Simulation summary

orthorhombic Mn$_2$Fe$_3$Pt$_2$Ni (Pmm2) by PBEsol+DMFT (remark: not the ground state) -> largest lasting moment of a d shell in the paramagnet 3.331 μB, largest instantaneous moment of a d shell 3.550 μB
orthorhombic Cd$_2$BiPO$_6$ (Cmc2$_1$) by MACE-MPA-0 (machine-learned potential) -> formation energy -1.78 eV/atom
Nb4GeC3 (P63/mmc) by r2SCAN -> density 7.783 g/cm³, mean distance to the nearest neighbour 2.275 Å, lattice constant a 3.182 Å, lattice constant c 23.37 Å, mean distance from the Ge site to its 12 nearest neighbours 2.980 Å
hexagonal NaSnSb (P6$_3$mc) by r2SCAN -> density 4.582 g/cm³, mean distance to the nearest neighbour 3.030 Å, lattice constant a 4.316 Å, lattice constant c 11.84 Å, mean distance from the Sn site to its 3 nearest neighbours 2.895 Å
cubic MgZn$_3$Se$_4$ (P-43m) by HSE06 -> calculated band gap 2.60 eV
WCo2Ni (P4/mmm) by vdW-DF-C09 (remark: doubtful: the average over energy may be far from the value at the Fermi level itself, and can even change the other way) -> density of states within about 0.2 eV of the Fermi level 0.531 states/eV per atom
monoclinic IrSn (P2$_1$/c) by r2SCAN -> formation energy -0.06 eV/atom
cubic trichromium silicide (Pm-3n), +2% biaxial strain in the (001) plane by AM05 -> volume 11.3 Å³/atom; vs experiment: unstrained Cr3Si (Pm-3n): volume = 11.81 Å³/atom (diffraction)